We ran hybrid DFT (HSE06) on Cs2HfF6 (space group P-3m1) and found that its calculated minimum vertical gap between the valence and conduction bands is 9.37 eV, its density ρ is 5.02 g/cm^3 and its energy relative to the most stable decomposition products is -44 meV/atom.

We ran hybrid DFT (HSE06) on the sodium lithium arsenide Na2LiAs (space group No. 216) and found that its calculated minimum vertical gap between the valence and conduction bands is 1.49 eV.

We ran hybrid DFT (HSE06) on the barium lead tungsten oxide Ba2PbWO6 (space group No. 14) and found that its calculated minimum vertical gap between the valence and conduction bands is 3.01 eV.

We ran hybrid DFT (HSE06) on Th2N2Te (space group No. 139) and found that its calculated minimum vertical gap between the valence and conduction bands is 2.40 eV and its density ρ is 9.38 g/cm^3. Experiment gives it a density of 9.44 g/cm³ ((Na0.25Bi0.75)2O2Cl type, X-ray density).

When calcium magnesium nitride (space group No. 164) is calculated with hybrid DFT (HSE06), the calculated minimum vertical gap between the valence and conduction bands is 3.30 eV. In experiments on it, the band gap is 3.25 eV (powder, optical reflectance).

We ran hybrid DFT (HSE06) on the barium mercury tungsten oxide Ba2HgWO6 (space group No. 87) and found that its calculated minimum vertical gap between the valence and conduction bands is 3.77 eV, its density ρ is 8.38 g/cm^3 and its energy relative to the most stable decomposition products is 79 meV/atom.

We ran hybrid DFT (HSE06) on Na2Ga2O3 (space group C2/m) and found that its calculated minimum vertical gap between the valence and conduction bands is 3.74 eV.

We ran hybrid DFT (HSE06) on lithium hexafluoroaurate (space group No. 148) and found that its calculated minimum vertical gap between the valence and conduction bands is 4.31 eV.

When NiMnO4H2 (space group No. 14) is calculated with r²SCAN+rVV10, the calculated minimum vertical gap between the valence and conduction bands is 0.74 eV.

When the potassium tantalum selenide KTaSe3 (space group No. 33) is calculated with hybrid DFT (HSE06), the calculated minimum vertical gap between the valence and conduction bands is 0.20 eV.

We ran r²SCAN+U on Sr3FeOsO7 (space group I4mm) and found that its calculated minimum vertical gap between the valence and conduction bands is 0.52 eV.

When aluminum tetraoxycarbide (space group No. 36) is calculated with hybrid DFT (HSE06), the calculated minimum vertical gap between the valence and conduction bands is 4.98 eV.

We ran hybrid DFT (HSE06) on CuBr (space group Pm-3m) and found that its calculated minimum vertical gap between the valence and conduction bands is 2.55 eV. When CuBr (γ, F-43m) is measured, the band gap is 2.91 eV (298 K, direct).

When the copper palladium bromide Cu2PdBr6 (space group No. 147) is calculated with hybrid DFT (HSE06), the calculated minimum vertical gap between the valence and conduction bands is 1.30 eV.

We ran hybrid DFT (HSE06) on ScAsO3 (space group No. 160) and found that its calculated minimum vertical gap between the valence and conduction bands is 5.78 eV.

We ran hybrid DFT (HSE06) on the barium zinc fluoride Ba2ZnF6 (space group No. 225) and found that its calculated minimum vertical gap between the valence and conduction bands is 7.49 eV, its density ρ is 5.49 g/cm^3 and its energy relative to the most stable decomposition products is 95 meV/atom.

We ran hybrid DFT (HSE06) on the actinium niobium oxide AcNbO4 (space group No. 141) and found that its calculated minimum vertical gap between the valence and conduction bands is 6.10 eV, its density ρ is 6.03 g/cm^3 and its energy relative to the most stable decomposition products is 39 meV/atom.

We ran hybrid DFT (HSE06) on lead sulfite (space group No. 11) and found that its calculated minimum vertical gap between the valence and conduction bands is 4.44 eV.

When the sodium barium fluoride NaBaF3 (space group No. 221) is calculated with DFT (PBE), the calculated minimum vertical gap between the valence and conduction bands is 6.11 eV.

We ran hybrid DFT (HSE06) on Ag2Y2MgTe5 (space group R3m) and found that its calculated minimum vertical gap between the valence and conduction bands is 2.25 eV.

We ran r²SCAN+U on the actinium manganese platinum oxide Ac2MnPtO6 (space group No. 14) and found that its calculated minimum vertical gap between the valence and conduction bands is 2.00 eV.

When VPSO7 (space group No. 4) is calculated with r²SCAN+rVV10, the calculated minimum vertical gap between the valence and conduction bands is 1.06 eV.

We ran r²SCAN+U on Na3CuFe2O6 (space group C2/m) and found that its calculated minimum vertical gap between the valence and conduction bands is 1.12 eV.

When Ag3PO4 (space group P-4b2) is calculated with DFT (r2SCAN), the calculated minimum vertical gap between the valence and conduction bands is 1.18 eV.